Computed values

[PBEsol+DMFT at 600 K with a fixed double counting, paramagnetic] hexagonal NiCu [P-6m2]: paramagnet's gap by DMFT = 0.0 eV, mass enhancement by DMFT = 1.84, electronic heat capacity coefficient γ by DMFT, per formula unit = 7.1 mJ/(mol K²), largest instantaneous local moment along one axis by DMFT = 1.00 μB, paramagnet's largest lasting local moment along one axis by DMFT = 0.24 μB
[r2SCAN] ZnAlAsTe [R3m]: bulk modulus = 62 GPa
[r2SCAN] trigonal ordered Fe2Ge0.5Si0.5 [P3m1]: formation energy = -0.1 eV per atom
[r2SCAN+rVV10] ZnSnSiO5 [P21/c]: energy above competing phases = 53 meV/atom
[OFR2] L10 NiPt [P4/mmm]: largest atomic moment = 0.77 μB, magnetisation = 0.48 T, size of the spin polarisation at Fermi level = 57 %, lead of parallel spins over the best other order = 31 meV per magnetic atom; vs expt.: Ni0.5Pt0.5 (alloy, Fm-3m): ordered moment = 0.28 μB (for Ni, magnetic diffuse neutron scattering); NiPt (disordered, Fm-3m): saturation moment per atom = 0.25 μB (disordered, vibrating sample magnetometer)
[r2SCAN] Sc9B [P-3m1]: density = 3.05 g/cm³, energy above competing phases = 17 meV/atom, cohesive energy = 4.36 eV/atom, states at Fermi level = 0.80 per eV per atom
[r2SCAN with spin-orbit coupling] trigonal Ba3Sn4Ge2 [P3m1]: band gap by r2SCAN with spin-orbit coupling = 0.00 eV
[r2SCAN] monoclinic Ni2AlZr2N5 [Pc] (remark: the magnetic order is undecided): largest atomic moment = 1.47 μB, magnetisation = 0.11 T, lead of parallel spins over the best other order = -173 meV per magnetic atom
[r2SCAN+D4] trigonal CdSb4S4 [P-3m1]: volume = 26 Å³ per atom
[r2SCAN] monoclinic Cs2Se2O7 [C2/c]: bulk modulus = 18 GPa
[HSE06+D3] Bi2SiS5 [P-1]: formation energy = -0.5 eV per atom
[HSE06] RaMn2N2 [I4/m]: calculated band gap = 0.0 eV